When monoclinic LuNbO4 (space group P2_1) is calculated with PBE, the calculated band gap E_g is 2.80 eV.
When 39R-SiC (space group R3m) is calculated with PET-MAD-S 1.6 (machine-learned potential), the volume is 10.4 A^3/atom. In experiments on SiC (P3m1), the volume is 10.34 Å³/atom (diffraction).
When In3AlP2Bi2 (space group R3m) is calculated with SevenNet-l3i5 (machine-learned potential), the G_VRH is 11.78 GPa, the Hill-averaged Young's modulus is 32.22 GPa, the elastic stiffness c11 is 51.50 GPa, the elastic stiffness c12 is 31.09 GPa, the elastic stiffness c13 is 32.61 GPa and the elastic stiffness c33 is 73.78 GPa.
We ran PBE on tetragonal LaCoPtSi2 (space group I-4m2) (remark: doubtful: it includes the strain energy of another functional's geometry) and found that its formation energy is -0.85 eV per atom.
When rhombohedral RbZn2BO3Br2 (space group R32) is calculated with r2SCAN, the calculated band gap E_g is 4.29 eV. Experimentally, it has an optical gap of 5.79 eV (UV absorption edge).
When AlB3N3P (space group Imm2) (at 6 GPa) is calculated with rev-vdW-DF2, the longest N–neighbour distance in the first coordination sphere is 1.446 Å and the volumetric strain is -9.720 %.
When CoAgCu2 (space group P2) is calculated with EAM (force field), the lowest Γ-point phonon frequency excluding acoustic modes (imaginary reported as negative) is 52.53 cm⁻¹.
We ran PBEsol on hexagonal LaCu2 (space group P6/mmm) (remark: without LO-TO splitting) and found that its maximum zone-center phonon frequency (no LO-TO splitting) is 212 cm⁻¹.
When Sc2Ni3C6 (space group Cmmm) is calculated with PBE, the largest single-site spin moment (m_max) is 0.000 μB.
We ran PBEsol on monoclinic Ir2PtPdSi4 (space group Pm) ((001) biaxial strain, ε = -1.2%) and found that its volume is 14.2 A^3/atom.
We ran LDA on wurtzite AlN (+1% axial strain in the [11-20] direction) (remark: without LO-TO splitting) and found that its maximum zone-center phonon frequency (no LO-TO splitting) is 730 cm⁻¹. Measurements on AlN (F-43m) find a highest zone-centre phonon of 646 cm⁻¹ (film, infrared spectroscopic ellipsometry).
We ran PET-OMat-S (machine-learned potential) on Pb6W2O10Br3Cl (space group Amm2) (+2% uniaxial strain along [001]) and found that its strain energy is 0.727 meV atom⁻¹ and its stress along the uniaxial loading direction (positive for tension) is 0.560 GPa.